Task: estimate the DFT (LDA) result for AlGa<sub>2</sub>PAs<sub>2</sub> (I-4m2, No. 119).
Answer: volume 22 Å3/atom

Q: What does optB88-vdW give for PtTiSi (F-43m, No. 216) (remark: without LO-TO splitting)?
A: The maximum zone-center phonon frequency (no LO-TO splitting) is 281 cm^-1.

Q: What does DFT-PBE give for a sheet of Bi<sub>2</sub>S<sub>3</sub>?
A: The mean distance to the closest neighbouring atom is 2.797 Å, the distance between the outermost atomic planes is 6.640 Å, the unit-cell parameter a is 4.049 Å and the mean first-shell distance at the S site is 2.873 Å.

Q: What does DFT (LDA) give for ZnO (P4/mmm, No. 123)?
A: The volume is 13 Å3/atom.
In experiments on ZnO (P63mc), the volume is 11.90 Å³/atom (293 K, diffraction).

Task: estimate the PET-OMAD-S (machine-learned potential) result for CsCl-type LiCl.
Answer: volume 17 Å3/atom
Measurements on LiCl (Fm-3m) find a volume of 17.00 Å³/atom (diffraction).

Q: What does SevenNet-l3i5 (machine-learned potential) give for NiPtTi<sub>2</sub>Si<sub>2</sub> (Pmn2<sub>1</sub>, No. 31) (-1.5% (010) biaxial strain)?
A: The volume is 14 Å3/atom.

Task: estimate the r2SCAN+D3(BJ) result for Ge<sub>3</sub>Se<sub>2</sub>S<sub>4</sub> (P-1, No. 2).
Answer: volume 21 Å3/atom

Q: What does DFT-PBE give for VTiTa<sub>3</sub>C<sub>5</sub> (I4mm, No. 107) (+2.25% [001] uniaxial strain, lateral dimensions fixed)?
A: The density of states within about 0.2 eV of the Fermi energy is 0.426 states/eV per atom, the E(ε) − E(0) is 10.04 meV/atom and the uniaxial tensile stress (negative in compression) is 12.86 GPa.